First-principles data

Compound & Symmetry & System & experiment & Theory & Volume [Å³/atom] \\
\hline
cobalt tetraphosphide & Immm, #71 & at 12 GPa & - & PBE & 13 \\
Ba$_2$AlVSe$_6$ & P4/mmm, #123 & - & - & PET-OMat-S (machine-learned potential) & 26 \\
PtSTe & P3m1 & - & - & vdW-DF-cx & 21 \\
niobium phosphide & I4$_1$md, #109 & - & - & PBE+D3(BJ)-ATM & 16 \\
MnCoNi$_6$ & P4/mmm, #123 & - & - & PBEsol & 11 \\
MnP-type NiSi & Pnma & -1.5% biaxial strain in the (001) plane & unstrained NiSi (Pnma): volume 12.15 Å³/atom (diffraction) & r2SCAN & 12 \\
Zr$_3$InN$_4$ & Pm-3m, #221 & - & - & r2SCAN & 12 \\
rocksalt titanium mononitride & Fm-3m, #225 & - & volume 9.49 Å³/atom (diffraction) & PBE & 10 \\
NiVO3F & P21/m & - & - & PBE+U & 11 \\
CdZn$_5$O$_6$ & P3m1, #156 & - & - & SevenNet-l3i5 (machine-learned potential) & 13 \\
AuBS$_2$ & P3m1, #156 & - & - & PBE & 16 \\
NiCd$_4$ & I4/mmm, #139 & - & - & PBEsol & 21 \\
rubidium hydroxide & Cmcm, #63 & - & - & PBE & 19 \\
Cu$_2$SeCl$_2$ & Pmmm, #47 & - & - & rev-vdW-DF2 & 23 \\
BiSbSTe$_2$ & R3m, #160 & - & - & PBEsol+D3(BJ) & 28 \\
Co$_4$NiAl$_5$ & P4/m, #83 & -3.6% biaxial strain in the (001) plane & - & PBE & 12 \\